How well do first-principles methods describe Mg2Ru5B4 (Pbam)?

Volume: calculated: r2SCAN meta-GGA 11.19 Å³/atom | expt.: 11.25 Å³/atom (diffraction)